HfCaO in P3m1 | r²SCAN | average volume per atom: 16.7 A^3/atom
MoCrYN$_4$ in P2$_1$/m | r²SCAN | average volume per atom: 13.5 A^3/atom
AgCoSe$_2$O$_6$ in P2$_1$/c | HSE06 | average volume per atom: 13.5 A^3/atom
Li2ZnGe in I4/mmm, no spin | r²SCAN | average volume per atom: 14.7 A^3/atom; vs experiment: Li2ZnGe (F-43m): volume 14.28 Å³/atom (diffraction)
Rh$_3$SbTe$_5$ in Pnma | r2SCAN+rVV10 | average volume per atom: 23.7 A^3/atom
CrTiF8 in I41/a | r2SCAN+U+rVV10 | average volume per atom: 12.2 A^3/atom
Nb$_2$C in P-3m1, nonmagnetic calculation | r²SCAN | average volume per atom: 14.1 A^3/atom
Mo$_2$HfO$_6$ in P2$_1$/c | r2SCAN+rVV10 | average volume per atom: 11.3 A^3/atom
Ti$_2$LiNaH$_2$F$_{12}$ in C2/c | r²SCAN | average volume per atom: 13.4 A^3/atom
TiSc$_2$SrS$_6$ in Cm, nonmagnetic calculation | r²SCAN | average volume per atom: 21.1 A^3/atom
Mg$_5$SiP$_2$ in C2/c | r2SCAN+rVV10 | average volume per atom: 21.4 A^3/atom
TaCrO$_4$ in I4$_1$md | r2SCAN+U | average volume per atom: 10.9 A^3/atom
RuTc$_5$Sb in P2$_1$/m | r²SCAN | average volume per atom: 16.4 A^3/atom
CuBS$_2$ in P-1 | r²SCAN | average volume per atom: 18.3 A^3/atom
CuO in P4$_2$/mmc | r2SCAN+U+rVV10 | average volume per atom: 10.7 A^3/atom; vs experiment: CuO (C2/c): volume 10.13 Å³/atom (diffraction)
Zr2CuSi in P21/m | r²SCAN | average volume per atom: 17.9 A^3/atom
Ti$_4$O$_3$N$_2$ in P3 | r²SCAN | average volume per atom: 10.0 A^3/atom
hexagonal CdTe | r²SCAN | average volume per atom: 35.3 A^3/atom; vs experiment: CdTe (F-43m): volume 34.01 Å³/atom (diffraction)
NbSbSe$_4$ in P-6m2 | r2SCAN+rVV10 | average volume per atom: 24.5 A^3/atom
Bi$_2$Ba$_2$OSe$_4$ in P2$_1$/m | r²SCAN | average volume per atom: 30.8 A^3/atom
Mo$_2$SrO$_7$ in P1, nonmagnetic calculation | r²SCAN | average volume per atom: 15.0 A^3/atom
YIn3O6 in Pcca | r²SCAN | average volume per atom: 13.6 A^3/atom
BiSbSe$_4$ in C2/m | r2SCAN+rVV10 | average volume per atom: 27.4 A^3/atom
Ga2AlSbTe6 in C2/m | r2SCAN+rVV10 | average volume per atom: 32.5 A^3/atom
Cu2CdGeTe4 in I-42m | r2SCAN+rVV10 | average volume per atom: 28.2 A^3/atom
NiBi$_2$SrSe$_5$ in P4/mbm | r²SCAN | average volume per atom: 28.2 A^3/atom
YSi5 in P-4m2 | r²SCAN | average volume per atom: 19.6 A^3/atom
Na3TbHfO5 in P2/c | r²SCAN | average volume per atom: 12.9 A^3/atom
V$_2$CN$_4$ in C2/m | r²SCAN | average volume per atom: 11.1 A^3/atom
Tl5Si2 in P-3m1 | r²SCAN | average volume per atom: 27.9 A^3/atom
Fe$_4$Ra$_3$O$_9$ in Im-3 | r2SCAN+U | average volume per atom: 18.8 A^3/atom
Cu$_2$GeO$_5$ in P1 | r²SCAN | average volume per atom: 11.1 A^3/atom